Calculated properties

Compound; Space group; Case; Functional; Remark; Result; measured
trigonal In2CaSi2O8; P-3c1; -; DFT-PBE; doubtful; hole mass (harmonic mean over directions) 3.468 m_e; -
orthorhombic AlB3N4; Imm2; under 1.5 GPa; GLLB-SC; doubtful; hole mass (harmonic mean over directions) 1.304 m_e; -
monoclinic ordered Sb2S1.5Se1.5; Pm; biaxially strained by -1.2% in the (001) plane; PBE+D3(BJ); -; "hole mass (harmonic mean over directions) 0.736 m_e; energy relative to the unstrained cell 2.066 meV/atom; mean in-plane stress, positive in tension -1.084 GPa"; -
ordered Sn0.5Ge0.5Se2; -; 2D form, in-plane ε_xx = ε_yy = +1.2%; SCAN; doubtful; mean electron effective mass 0.37 m_e; -
orthorhombic NiPdSi2; Pmc2_1; under uniaxial strain of -2.4% in the [100] direction; DFT-PBEsol; -; "longest distance from Si to its first shell of neighbours 2.682 Å; mean transverse strain 1.022 %"; -
monoclinic SnGe3HfSiP8; Pm; -; LAK; -; density of states within about 0.4 eV of the Fermi level 0.204 states/eV per atom; -
orthorhombic Al4CoLa; Pmma; -; DFT-PBEsol; -; formation energy -0.5 eV/atom; -
SrCaHfSnO6; F-43m; -; MACE-MPA-0+D3(BJ) (machine-learned potential); -; formation energy -3.0 eV/atom; -
hexagonal Co6NbMo; P-6m2; -; PET-OMat-S (machine-learned potential); -; volume 12 Å³/atom; -
MgSn3O4; -; 2D form, in-plane ε_xx = ε_yy = -0.75%; PBE+D3(BJ); doubtful; ionization energy 4.7 eV; -
perovskite SnBaO3; -; -; rigid-ion Morse (force field); -; lowest optical phonon at the zone centre (negative if imaginary) 140.4 cm⁻¹; -
cubic Bi3Ba4; I-43d; -; DFT (LDA); doubtful: the average over energy may be far from the value at the Fermi level itself, and can even change the other way; density of states within about 0.4 eV of the Fermi level 0.601 states/eV per atom; -
tetragonal WS3; P4/ncc; under 3 GPa; DFT-HSE06; -; computed band gap 0.9 eV; -
tetragonal Ba2AsVO6; P4/mmm; -; DFT-HSE06; -; net magnetic moment 0.1 μB/atom; -
α-GeTe; -; biaxially strained by -2.4% in the (10-10) plane; DFT-r2SCAN; -; volume 28 Å³/atom; unstrained GeTe (Fm-3m): volume = 27.27 Å³/atom (diffraction)
orthorhombic AlGaNAs; Pmm2; -; DFT-PBEsol; -; mean Fermi velocity 4.435 10⁵ m/s; -